Computed values

crystal; space group; theory; volume [Å³/atom]; expt.
monoclinic Sn₂Zr₈Sb; C2/m, #12; r2SCAN; 22.6; -
orthorhombic SnIn₂Sr₈; Immm, #71; r2SCAN; 39.4; -
rhombohedral Ni₇Sr₉O₂₁; R3̄c, #167; r2SCAN+U; 12.5; -
orthorhombic SnRh₅; Cmmm, #65; r2SCAN; 14.6; -
cubic InYFr₂Cl₆; Fm3̄m, #225; r2SCAN+rVV10; 35.3; -
Ba3IrIn3; C2/m; r2SCAN; 34.5; -
Rb2AuF4; P4/mmm; r2SCAN; 21.6; -
Y2Ni3Al5; Cmc21; r2SCAN; 16.4; -
Sc2Cu2Zn; P4/mbm; r2SCAN; 16.8; -
Ruddlesden–Popper Cd₂Cs₃Cl₇; -; r2SCAN+rVV10; 31.0; -
Se; P212121; r2SCAN+rVV10; 31.7; Se (P21/c): volume 29.25 Å³/atom (150 K, diffraction)
SrRu2AsP; I4mm; r2SCAN; 19.1; -
triclinic C₁₅H₁₄BrNO₃; P1̄, #2; r2SCAN+rVV10; 9.4; -
monoclinic Pt₃Rh₄Ru₂; C2/m, #12; r2SCAN; 14.2; -
cubic In₃Sb₅O₁₂; I4̄3m, #217; r2SCAN; 14.8; -
monoclinic C₂H₁₀Li₂N₂O₈S₂; C2/c, #15; r2SCAN+rVV10; 8.4; volume 8.79 Å³/atom (293 K, diffraction)
orthorhombic InBa₂Sb₂; Cmc2₁, #36; r2SCAN+rVV10; 39.7; -
EuAlSn; P63/mmc; r2SCAN; 26.8; -
cubic Rb₂Ca₂S₃O₁₂; P2₁3, #198; r2SCAN; 15.7; volume 15.46 Å³/atom (293 K, diffraction)
rhombohedral AgPd₂CoSc₄; R3̄m, #166; r2SCAN; 17.9; -
NaPaNpSe4; Imma; r2SCAN+rVV10; 31.8; -
rhombohedral ZnLi₃Na₃F₈; R3̄m, #166; r2SCAN; 10.8; -
monoclinic W₂FeMgN₄; P2₁/m, #11; r2SCAN; 9.9; -
K2Sc2PaSe6; C2/m; r2SCAN+rVV10; 29.2; -